Within r²SCAN, Er1 Pd1 Sn1 (space group No. 189) is found to have a cell volume per atom of 21.5 Å³/atom. In the lab, ZrSi (Cmcm) shows a volume of 17.49 Å³/atom (diffraction). Within r²SCAN-L, beta-ZrSi is found to have a cell volume per atom of 17.6 Å³/atom. Ir1 Ru7 (space group No. 35) was studied in TM, where its cell volume per atom equals 13.6 Å³/atom. Within GGA-PBEsol, Al2 As3 In1 (space group No. 44) (at 1 gigapascals) is found to have a cell volume per atom of 24.2 Å³/atom. Al6 Mo1 Zr1 (space group No. 123) was studied in r²SCAN, where its cell volume per atom equals 16.0 Å³/atom. Ca2 La1 Ni1 Sr1 (space group No. 123) was studied in DFT-LDA, where its cell volume per atom equals 33.0 Å³/atom. Within r²SCAN+rVV10, Au2 Sn1 Zn1 (space group No. 225) is found to have a cell volume per atom of 18.6 Å³/atom. Si4 Ta1 Zr5 (space group No. 83) was studied in r²SCAN+SOC, where its cell volume per atom equals 18.2 Å³/atom. Within DFT-LDA, antiperovskite Sr3NSb (space group Pm-3m) is found to have a cell volume per atom of 26.1 Å³/atom. Experimentally, Ag3AsS4 (Pmn21) has a volume of 22.33 Å³/atom (diffraction). Ag3AsS4 (space group I-42m) was studied in HISS, where its cell volume per atom equals 22.9 Å³/atom. Within r²SCAN, Heusler Co2MnSb (space group No. 225) (at 1.5 gigapascals) is found to have a cell volume per atom of 13.2 Å³/atom. Al2 As4 B1 Ga1 (space group No. 38) was studied in GGA-PBEsol, where its cell volume per atom equals 20.4 Å³/atom. Ca2 Nb1 O6 Sc1 (space group No. 148) was studied in GGA-PBEsol, where its cell volume per atom equals 12.2 Å³/atom. Within GGA-PBEsol, Hg1 O3 Sr2 (space group No. 166) is found to have a cell volume per atom of 18.6 Å³/atom. Al1 Mn1 Mo1 (space group No. 107) was studied in HSE, where its cell volume per atom equals 13.2 Å³/atom. Ti2Pt2Cu2InAl (space group P-4m2) was studied in r²SCAN+rVV10, where its cell volume per atom equals 14.9 Å³/atom. Ga2 Ge1 O4 (space group No. 40) was studied in GGA-PBEsol, where its cell volume per atom equals 14.6 Å³/atom. When O1 Sr1 (Fm-3m) is measured, the volume is 17.01 Å³/atom (diffraction). Within rigid-ion Morse (force field), O1 Sr1 (space group No. 194) is found to have a cell volume per atom of 21.0 Å³/atom. Within BLYP, H6 Mg2 Ru1 (space group No. 225) is found to have a cell volume per atom of 8.4 Å³/atom. Pt1 S1 Se1 (space group No. 12) was studied in HSE06+D3(BJ), where its cell volume per atom equals 20.0 Å³/atom. ordered MgAgGaSe1.5S1.5 (space group No. 1) was studied in HSE, where its cell volume per atom equals 23.8 Å³/atom. C1 Hf1 O1 Zr1 (space group No. 160) was studied in r²SCAN, where its cell volume per atom equals 12.6 Å³/atom. Pt1 W5 (space group No. 65) was studied in HSE, where its cell volume per atom equals 15.7 Å³/atom. Within PET-OMAD-S (machine-learned potential), GaAl3N4 (space group Amm2) is found to have a cell volume per atom of 10.7 Å³/atom. Within mBEEF, ordered ZrMoAl0.75Ga0.25 (space group No. 38) (+2.4% biaxial strain parallel to (001)) is found to have a cell volume per atom of 18.5 Å³/atom. ordered Mg0.375Hg0.125Zn0.5Se (space group No. 156) was studied in r²SCAN, where its cell volume per atom equals 24.9 Å³/atom. N3 Nb1 Ti1 W1 (space group No. 8) was studied in PET-OMAD-S (machine-learned potential), where its cell volume per atom equals 10.0 Å³/atom. Ca1 F6 In1 V1 (space group No. 149) was studied in HSE, where its cell volume per atom equals 18.4 Å³/atom. ordered Mg0.4Cd0.2Zn0.4Se (space group No. 119) was studied in optB86b-vdW, where its cell volume per atom equals 25.5 Å³/atom. Experiment gives Pd2 Sn1 Y1 (Fm-3m) a volume of 18.81 Å³/atom (diffraction). Pd2 Sn1 Y1 (space group No. 225) was studied in r²SCAN, where its cell volume per atom equals 19.2 Å³/atom. As measured, La1 O3 Sc1 (Pnma) has a volume of 13.31 Å³/atom (diffraction). La1 O3 Sc1 (space group No. 187) was studied in HSE, where its cell volume per atom equals 18.5 Å³/atom. Within HISS, ScHf2Cu3 (space group P4/mmm) is found to have a cell volume per atom of 17.3 Å³/atom.